At the a Pourbaix diagram (r2SCAN, with tabulated energies of ions and oxides) level, Zr2ZnAs [P21/m] (pH: 7) shows a ΔG_pbx (pH 7, 0 V) of 2.41 eV atom⁻¹, an atomic fraction lost to dissolution or gas evolution at pH 7 and 0 V (excluding O and H) of 25 % and a V(O-containing solid products)/V(parent) at pH 7, E = 0 V of 1.0.